| crystal | symmetry | system | method | cell volume per atom [Å³ per atom] | lab value |
|---|---|---|---|---|---|
| foordite (Nb2SnO6) | - | biaxially strained by -4.5% in the (001) plane | GGA-PBEsol | 12.2 | unstrained Nb2SnO6 (C2/c): volume = 12.87 Å³/atom (diffraction) |
| ZnCd2Te3 | P3m1 | biaxially strained by -0.5% in the (0001) plane | AM05 | 32.3 | - |
| AlGa2P3 | I-4m2 | biaxially strained by +1.5% in the (001) plane | GFN1-xTB (tight binding) | 22.4 | - |
| BiRb2Cs | Fm-3m | - | HSE | 47.6 | - |